Computed values

[r2SCAN+SOC] TiNb2Si2C5 in R3m: V/N = 12.5 A^3/atom
[PET-OMAD-S (machine-learned potential)] ordered Ga0.6Al0.4As0.2Sb0.8 in R3m: V/N = 27.6 A^3/atom
[HSE03] MgHfAg4 in Cmmm: V/N = 18.3 A^3/atom
[r2SCAN] anhydrous copper nitroprusside (FeCuC5N6O), -1.2% biaxial strain in the (001) plane: V/N = 19.2 A^3/atom
[SCAN] BaSiN2 in I-42d, +1.6% biaxial strain in the (110) plane: V/N = 14.6 A^3/atom [experimental value: unstrained BaSiN2 (Cmce): volume = 15.09 Å³/atom (150 K, diffraction)]
[r2SCAN+SOC] Cs2KPdCl5F in Cm: V/N = 29.0 A^3/atom
[vdW-DF-cx] KTlPdCl3Br in Pm: V/N = 29.9 A^3/atom
[PBEsol] CaHgF4 in P4/mmm, 1 + 1 superlattice: V/N = 13.8 A^3/atom
[SevenNet-l3i5 (machine-learned potential)] Be2SSe in I-42d, at 8 GPa: V/N = 14.6 A^3/atom
[r2SCAN+rVV10] Au5Ni in P4/mmm: V/N = 16.1 A^3/atom
[r2SCAN] Cu4TiTe4 in I-42m: V/N = 23.8 A^3/atom
[Stillinger-Weber (force field)] Cd4SSe2Te in I-42m: V/N = 28.4 A^3/atom
[r2SCAN] MoPt2 in Immm: V/N = 15.1 A^3/atom [experimental value: volume = 15.06 Å³/atom (diffraction)]
[HSE06] ordered Sn0.125Si0.375Ge0.5 in P3m1, at 0.5 GPa: V/N = 23.0 A^3/atom
[SevenNet-0+D3(BJ) (machine-learned potential)] CdN2F2 in C2/m: V/N = 16.6 A^3/atom
[PBEsol] CsNa2ScCl6 in R3: V/N = 27.8 A^3/atom
[r2SCAN] TiNbAu in P4/nmm: V/N = 17.2 A^3/atom
[r2SCAN] HfPt5 in Cmmm: V/N = 15.9 A^3/atom
[LDA] Sc3Sb2Te in P-3m1: V/N = 23.8 A^3/atom
[HSE06] BiAlO3 in P4mm: V/N = 11.8 A^3/atom
[PET-OMAD-S+D3(BJ) (machine-learned potential)] baddeleyite-type TaNO, -0.8% biaxial strain in the (010) plane: V/N = 10.3 A^3/atom [experimental value: unstrained TaNO (P21/c): volume = 10.76 Å³/atom (diffraction)]
[HSE06] CaScZn4 in Pmmm, -2% biaxial strain in the (001) plane: V/N = 18.9 A^3/atom
[LC-ωPBE] Ag2Pb2S3 in C2/m: V/N = 24.7 A^3/atom
[PBEsol] ordered HfTaSi0.25Ge0.75 in Amm2: V/N = 17.8 A^3/atom
[SCAN] KNa2P in Fm-3m: V/N = 22.9 A^3/atom
[PBEsol] Ge2PN3 in P21 (remark: doubtful): V/N = 11.4 A^3/atom
[PET-OMat-S (machine-learned potential)] ordered NaMgSb0.5As0.5 in P4mm, 1 + 1 superlattice: V/N = 25.7 A^3/atom
[HSE03] InCdAs2 in P2/m: V/N = 24.6 A^3/atom
[rev-vdW-DF2] PbSb2O6-type CaSb2O6, -3% biaxial strain in the (0001) plane: V/N = 13.1 A^3/atom [experimental value: unstrained CaSb2O6 (P-31m): volume = 13.27 Å³/atom (294 K, diffraction)]
[r2SCAN] ordered Si0.25Ge0.75O2 in P1: V/N = 15.9 A^3/atom
[MACE-MPA-0 (machine-learned potential)] BaRhAu2 in R-3m: V/N = 25.8 A^3/atom
[r2SCAN+D3(BJ)] BaAl2SnO6 in P-3m1: V/N = 12.6 A^3/atom